{"formula": "titanium disilicide (TiSi2)", "sg": "Fddd", "case": "C54 structure, axes b < a < c, in tension along [011], other stresses relaxed", "xc": "DFT-r2SCAN", "remark": "past the first instability in r2SCAN", "strain energy (at 12.5% tensile strain) [meV/atom]": 168.7, "strain energy (at 15% tensile strain) [meV/atom]": 224.9, "strain energy (at 17.5% tensile strain) [meV/atom]": 282.9, "strain energy (at 20% tensile strain) [meV/atom]": 340.0}
{"formula": "C", "sg": "Fd-3m", "case": "H on C's site", "xc": "DFT-HSE06", "remark": "this method missed its lab check", "highest stable charge [e]": 1, "lowest stable charge [e]": -2}
{"formula": "SiOCH, modeled as methylated amorphous SiO2 with 2.8 Si-CH3 and 1.4 OH per nm²", "case": "reaction O-H* + Ru(C6H6)(chd) → O-Ru(chd)(C6H6·H)* (Ru(C6H6)(chd) = (benzene)(1,3-cyclohexadiene)ruthenium), 1.45 nm² cell", "xc": "r²SCAN+rVV10", "remark": "one patch of a glass that a learned potential made; the slab may have a lower form", "length of the new H-C bond in the product [Å]": 1.09, "length of the new Ru-O bond in the product [Å]": 2.10}
{"formula": "platinum (Pt)", "sg": "Fm-3m", "case": "Li at a substitutional site", "xc": "RPBE", "remark": "the same calculation in PBEsol missed its lab check", "relaxation volume [Å³]": -3.7, "slope of the formation energy with tensile biaxial strain in the (111) plane [meV/%]": 40, "slope of the formation energy with tensile strain under uniaxial stress along [100] [meV/%]": 9}
{"formula": "polar orthorhombic (Pca21) Hf0.5Zr0.5O2 with Mg on 6.25% of the cation sites and compensating vacancies on 3.12% of the O sites", "case": "(001) film at +2% biaxial strain, one quasi-random Hf15Zr15Mg2O62 cell, single domain, axis 1 the long one and 3 along the polarization as counted from fluorite", "xc": "DFT (LDA)", "remark": "not checked against measurements", "piezoelectric constant e33 [C/m²]": -1.45, "piezoelectric constant e31 [C/m²]": -1.30, "piezoelectric constant e32 [C/m²]": -1.23, "piezoelectric constant e15 [C/m²]": -0.15, "piezoelectric constant e24 [C/m²]": 0.62}
{"formula": "amorphous 10:1:1 indium-gallium-zinc oxide", "case": "In atom (bonded to 5 O; 3.96 Å from the defect) at an O vacancy (charge +2; the missing O was bonded to 4 In; nearest metals In at 2.1 Å, In at 2.4 Å, In at 2.6 Å, In at 2.6 Å and Zn at 3.4 Å)", "xc": "DFT-r2SCAN", "remark": "such values missed their lab check, which had only other elements; a learned potential made the glass", "quadrupole coupling C_Q of ¹¹⁵In [MHz]": 388, "field-gradient asymmetry η": 0.28}
{"formula": "CsCl-type ZrRu", "xc": "DFT-PBEsol", "lattice constant a [Å]": 3.232, "observed": "a = 3.253 Å (diffraction)"}
{"formula": "non-crystalline In2O3", "case": "In atom (bonded to 6 O; 3.56 Å from the defect) at interstitial H (charge -1; as H on metal; nearest metals In at 1.8 Å, In at 2.0 Å, In at 3.1 Å, In at 3.4 Å and In at 3.4 Å)", "xc": "DFT-r2SCAN", "remark": "such values missed their lab check, which had only other elements; a learned potential made the glass; usually not the lowest form at this charge; includes a lasting rearrangement of the glass; the sign means little, as η is near 1", "quadrupole coupling C_Q of ¹¹⁵In [MHz]": 134, "field-gradient asymmetry η": 0.94}
{"formula": "TiAl", "sg": "P4/mmm", "case": "L10 structure, in tension along [001], other stresses relaxed", "xc": "DFT-r2SCAN", "lowest phonon frequency (over a small supercell's wavevectors without the translations, negative if imaginary, at 12.5% tensile strain) [THz]": 0.30, "lowest phonon frequency (over a small supercell's wavevectors without the translations, negative if imaginary, at 17.5% tensile strain) [THz]": 2.31}
{"formula": "amorphous 1:3:6 indium-gallium-zinc oxide", "case": "O atom (bonded to 1 In, 2 Ga and 1 Zn; 2.99 Å from the defect) at an O vacancy holding one H (charge +1; as H on metal; the missing O was bonded to 1 Ga and 2 Zn; nearest metals Ga at 1.8 Å, Zn at 1.9 Å, Zn at 2.3 Å, Zn at 2.6 Å and Ga at 3.3 Å)", "xc": "LAK on r²SCAN geometries", "remark": "such values missed their lab check; a learned potential made the glass", "quadrupole coupling C_Q of ¹⁷O [MHz]": 3.64}
{"formula": "dissociation of RuCl2(CO)⁺ into RuCl2 and CO⁺ in the gas phase", "xc": "ωB97M-V//ωB97X-D3(BJ)", "remark": "not checked against measurements; a ground state's spin is unsure", "dissociation energy at 0 K [eV]": 6.07}
{"formula": "Si–O bond cleavage in Si(OH)2F-OSiH3 (SiO2 cluster model) by HF with H3PO4 in aqueous solution", "case": "3 further explicit waters, etchant at 1 mol/L, its parts already together, associative path", "xc": "PBE0-D3(BJ)/SMD//B3LYP-D4", "remark": "this method missed its lab check; the change with temperature is unreliable", "log10 of the Eyring rate per bond in s⁻¹ (80 °C, 1 mol/L of preassociated etchant)": 4.4, "log10 of the Eyring rate per bond in s⁻¹ (160 °C, 1 mol/L of preassociated etchant)": 4.0}
{"formula": "4H-SiC", "sg": "P63mc", "case": "Se on C's site, on the hexagonal site of C, net spin 0 μB at charge +2 and 1 μB at charge +1", "xc": "HSE06 + one-dimensional multiphonon theory", "remark": "from an extrapolated curve; near or past the s-wave limit, so it only shows fast capture; such values missed their lab check badly, and real capture can be far faster", "direct multiphonon capture cross-section at 300 K (electron capture at charge +2) [cm²]": 4.2e-13, "direct multiphonon capture cross-section at 150 K (electron capture at charge +2) [cm²]": 7.5e-13, "direct multiphonon capture cross-section at 450 K (electron capture at charge +2) [cm²]": 3.2e-13, "direct multiphonon capture coefficient at 300 K (electron capture at charge +2) [cm³/s]": 8.3e-06, "activation energy of the capture cross-section near 300 K (electron capture at charge +2) [eV]": -0.02}
{"formula": "a-InGaZnO4 (cooling rate 3 K/ps)", "case": "In atom (bonded to 5 O; 2.50 Å from the defect) (the higher in coupling of 2 such) at an O vacancy holding two H (charge +2; as one H on metal and a hydroxyl; the missing O was bonded to 2 In and 1 Zn; nearest metals In at 2.1 Å, Zn at 2.1 Å, In at 2.2 Å, Ga at 2.9 Å and Zn at 3.4 Å)", "xc": "LAK on r²SCAN geometries", "remark": "such values missed their lab check, which had only other elements; a learned potential made the glass", "quadrupole coupling C_Q of ¹¹⁵In [MHz]": 391}
{"formula": "tungstenite (tungsten disulfide)", "sg": "P63/mmc", "case": "La at the W position", "xc": "DD-RSH-CAM", "remark": "this method missed its lab check", "highest stable charge [e]": 0.00}
{"formula": "NH3 adsorbed on Mo(321)", "case": "1.11 nm² cell", "xc": "harmonic free energies on rev-vdW-DF2", "remark": "rough, and ignores reactions", "equilibrium coverage (200 °C, under 10 Pa of NH3) [per nm²]": 0.9, "equilibrium coverage (300 °C, under 10 Pa of NH3) [per nm²]": 0.0, "equilibrium coverage (400 °C, under 10 Pa of NH3) [per nm²]": 0.0}
{"formula": "gas-phase reaction Pt(MeCp)Me3 + H2O → Pt(MeCp)Me2(OH) + CH4", "xc": "PBE0-D3(BJ)", "remark": "not checked against measurements", "reaction enthalpy at 298 K [kJ/mol]": 30.4, "reaction entropy at 298 K and 1 bar [J/(mol K)]": -13}
{"formula": "reaction RuCl2(CO)3(g) → RuCl2(CO)2(g) + CO(g)", "xc": "r²SCAN-D4//ωB97X-D3(BJ)", "remark": "not checked against measurements", "bond dissociation energy at 0 K [eV]": 1.47}
{"formula": "slab of GaN(0001) passivated with OH on ¾ of its uppermost Ga atoms and H2O on the remaining ¼, after one-for-one replacement of OH by F to a coverage of 8.6 F/nm²", "case": "reaction OH(surface) + HF(g) → F(surface) + H2O(g), 1.05 nm² cell", "xc": "HSE06//r²SCAN+rVV10", "remark": "not checked against measurements; the polar slab has an unscreened field; the starting surface has a lower form", "mean reaction energy (from zero up to this coverage) [eV]": -0.24, "mean reaction energy (from 5.7 per nm² up to this coverage) [eV]": -0.10}
{"formula": "vapor-phase ligand metathesis of NbBr5 with Zn(C2H5)2 giving Nb(C2H5)Br4 and Zn(C2H5)Br", "xc": "ωB97M-V//ωB97X-D3(BJ)", "remark": "not checked against measurements", "reaction enthalpy at 298 K [kJ/mol]": -77.3, "Gibbs energy of reaction at 100 °C and 1 bar [kJ/mol]": -78.3, "Gibbs energy of reaction at 200 °C and 1 bar [kJ/mol]": -78.8, "Gibbs energy of reaction at 300 °C and 1 bar [kJ/mol]": -79.4, "Gibbs energy of reaction at 400 °C and 1 bar [kJ/mol]": -80.0}
{"formula": "attack of OH⁻ on Si(OH)3-CH2SiH3 (a cluster representing SiC or SiCO) with Si–C cleavage in water", "case": "4 further explicit waters, etchant at 1 mol/L, associative path", "xc": "ωB97M-V/SMD//B3LYP-D4", "remark": "this method missed its lab check; the change with temperature is unreliable; B3LYP-D4 and ωB97M-V disagree, so the saddle may be misplaced", "Gibbs energy barrier at 80 °C (largest rise from the reactants or any minimum reached first) [kJ/mol]": 105.6, "log10 of the Eyring rate per bond in s⁻¹ (80 °C, 1 mol/L of etchant)": -2.7}
{"formula": "O vacancy in the vicinity of the a-SiO2/a-Al2O3 interface", "case": "6.1 Å into the amorphous SiO2 from interface 1, total charge 0, reaction: among the atoms of Si-Si + H2, a step that breaks H-H and forms Si-H and Si-H", "xc": "r²SCAN + transition-state theory with a kT/h prefactor", "remark": "one path at one site in one model; a more direct path may be much lower; may include a change elsewhere in the stack; not checked against measurements", "log10 of the zero-point-corrected forward rate per second (at 125 °C)": -0.5, "log10 of the zero-point-corrected forward rate per second (at 400 °C)": 5.2, "log10 of the zero-point-corrected reverse rate per second (at 125 °C)": -36.0, "log10 of the zero-point-corrected reverse rate per second (at 400 °C)": -15.8}
{"formula": "the gas-phase dissociative electron attachment e⁻ + SnPhCl3 → SnCl3⁻ + Ph", "xc": "ωB97M-V//ωB97X-D3(BJ)", "remark": "not checked against measurements", "thermochemical threshold energy at 0 K [eV]": -0.80}
{"formula": "heavily arsenic-doped Si3Ge (P-4m2) with 12.5% germanium-site substitution (1.5×10²¹ cm⁻³)", "case": "ordered alloy, periodic array of neutral dopants, at the undoped r2SCAN lattice, no spin-orbit coupling", "xc": "TASK on r²SCAN geometries", "remark": "the same calculation in HSE06 missed its lab check", "optical effective mass (undoped host with as many electrons in rigid bands) [m_e]": 0.453, "unscreened plasma energy (undoped host with as many electrons in rigid bands) [eV]": 2.14}